Calculated properties

In the lab, bulk AlP (F-43m) shows a band gap of 2.45 eV (300 K). The (11-20) surface of wurtzite AlP (P63mc) (5.8 Å film) was studied in HSE06@PBE, where its theoretical VBM–CBM gap equals 2.02 eV. The (0001) surface of eta-TiNi3 (P63/mmc) (6.2 Å film) was studied in PBEsol, where its mean NN distance equals 2.467 Å, its film thickness t from the outermost nuclear positions equals 4.029 Å and its shortest interatomic contact equals 2.460 Å. A V_Si^0 center in GeSiO4 (#13) (simulation box of 24 atoms) was studied in PBE, where its average nearest-neighbor outward relaxation at the defect site equals 0.121 Å and its largest displacement magnitude among host-lattice atoms equals 0.148 Å. a (1 0 0)-oriented β-SbO2 surface (#15) (film thickness 8.7 Å) was studied in LDA, where its γ_surf equals 1.54 J/m². Within PBE+D3(BJ), In2B3N5 (Imm2) is found to have a theoretical widest DOS gap near the Fermi level E_F of 1.365 eV and a theoretical HOMO-LUMO gap of 1.365 eV. In the lab, LaAuAl3 (I4mm) shows a = 4.366 Å (295 K). Within PBE, LaAuAl3 (I4mm) is found to have a unit-cell edge length a of 4.388 Å, a c-axis lattice parameter of 10.94 Å, a D_calc of 6.574 g/cm3, a mean NN distance of 2.689 Å and a shortest interatomic contact of 2.519 Å. a (1 0 0)-oriented WMo3N2 surface (#44) (film thickness 6.3 Å) was studied in PBE, where its γ_surf equals 2.05 J/m². In experiments on MgO2 (Pa-3), the formation enthalpy is -622 kJ/mol (298 K). MgO2 (R-3m) was studied in r²SCAN (remark: doubtful: it includes the strain energy of another functional's geometry), where its ΔH_f equals -1.85 eV atom⁻¹. When GeSe (orthorhombic layered, Pnma) is measured, the ionisation energy is 5.48 eV (XPS). A 2D form of α-GeSe (2L) was studied in LDA, where its valence band maximum below the vacuum level equals 4.78 eV. As measured, Rb2Se (Fm-3m) has a volume of 42.97 Å³/atom (diffraction). Within MACE-MPA-0 (machine-learned potential), antifluorite Rb2Se (#225) is found to have a cell volume per atom of 45.8 Å^3/atom. Within HSE06@PBE, GaBNP (#187) is found to have a theoretical VBM–CBM gap of 0.64 eV. Within PBE, PbMgO2 (P4/nmm) is found to have a cell volume per atom of 15.4 Å^3/atom.